Simulation summary

Q: What does optB88-vdW give for Mg3VO4 (magnesium vanadium oxide) (P2/c, #13) (remark: doubtful: it includes the strain energy of another functional's geometry)?
A: The E_f is -2.81 eV atom⁻¹.

Task: estimate the optB88-vdW result for β-strontium carbodiimide (remark: doubtful: it includes the strain energy of another functional's geometry).
Answer: E_f -1.11 eV atom⁻¹
When SrCN2 (phase not stated) is measured, the formation enthalpy is -72.5 kcal/mol (298 K).

Q: What does r2SCAN give for BaAuZn2Ga intermetallic (I4mm, #107)?
A: The E_f is -0.46 eV atom⁻¹.

Q: What does HSE06 give for beta-V2N (P-31m)?
A: The E_f is -1.09 eV atom⁻¹.
Experimentally, it has a formation enthalpy of -264.5 kJ/mol (298 K).

Task: estimate the PBEsol result for CsRb3K2Tl2Te4 (Pm, #6).
Answer: E_f -0.77 eV atom⁻¹

Q: What does HSE06 give for Nb3IrPt2 (P4/mmm)?
A: The E_f is -0.75 eV atom⁻¹.

Task: estimate the PBEsol result for Mg3HgO4 (magnesium mercury oxide) (P4/nmm, #129).
Answer: E_f -2.03 eV atom⁻¹

Q: What does PET-OMat-S (machine-learned potential) give for La2IrAg intermetallic (R3m, #160)?
A: The E_f is -0.53 eV atom⁻¹.

Q: What does LDA give for LaTiZnGe2 (lanthanum titanium zinc germanide) (I-4m2, #119)?
A: The E_f is -0.64 eV atom⁻¹.

Task: estimate the r2SCAN+rVV10 result for gallium monoselenide (C2/m, #12).
Answer: E_f -0.66 eV atom⁻¹
When GaSe (P-6m2) is measured, the formation enthalpy is -159 kJ/mol (298 K).

Q: What does PBEsol give for CsNaHgO2 (cesium sodium mercury oxide) (I4mm, #107)?
A: The E_f is -0.97 eV atom⁻¹.

Q: What does r2SCAN give for TaNb3C4 (tantalum niobium carbide) (I4/mmm, #139)?
A: The E_f is -0.71 eV atom⁻¹.